First-principles data

OFR2 predicts that Sb_{Sn} (site 1 of 3) in monoclinic CdSn5Te6 (C2/m) (1-in-15 replacement) (remark: doubtful: it includes the strain energy of another functional's geometry) has a substitution energy of 0.65 eV.
optB86b-vdW+U predicts that tetragonal GdV2O4 (I4_1/amd) (remark: not the ground state) has a DOS within ~0.4 eV of EF of 0.501 states/eV per atom, a spin polarization near EF of 20.10 % and a maximum site-projected spin moment of 6.865 μB.
r²SCAN gives tetragonal FeCo2S4 (I4_1/amd) a unit cell dimension a of 6.553 Å and a c-axis lattice parameter of 9.267 Å.
PET-OMat-S (machine-learned potential) predicts that tetragonal CaNi4Si2 (I4/mcm) has a K0 of 144 GPa.
HSE06 gives Mn_{Na} (site 2 of 2) in rhombohedral Na2YInI6 (R3) (1-in-6 replacement) a calculated width of the largest electronic gap close to EF of 1.787 eV, a calculated energy gap between occupied and unoccupied states of 1.419 eV, a net spin magnetisation per cell of 4 μB and a maximum site-projected spin moment of 4.238 μB.
BEEF-vdW predicts that Cu_{Pd} in tetragonal ZrPdIn5 (P4/mmm) (1-in-4 replacement) has a DOS within ~0.4 eV of EF of 0.532 states/eV per atom.
PBEsol predicts that the (010) surface of Y3Ir (Pnma) (9.2 Å film) has a calculated band gap of 0.00 eV. When bulk Y3Ir (Pnma) is measured, the band gap is 0 eV (metallic, no gap).
optB88-vdW gives the (1 1 0) cubic Y2CuGa surface (Fm-3m) (4.9 Å thick film) (remark: doubtful) an E_vac − EF of 3.65 eV.